formula, space group, experiment, method, volume [Å³ per atom]
CuAs₇PS₇Cl, "P2₁/c, monoclinic", "volume = 24.95 Å³/atom (123 K, diffraction)", r2SCAN+rVV10, 25.2
Li3MnTaO6, C2, -, r2SCAN+U, 9.8
Na₃Ce₂CdS₆, "C2/m, monoclinic", -, r²SCAN, 23.3
Na₂MnRh₂S₆, "C2/m, monoclinic", -, r²SCAN, 19.0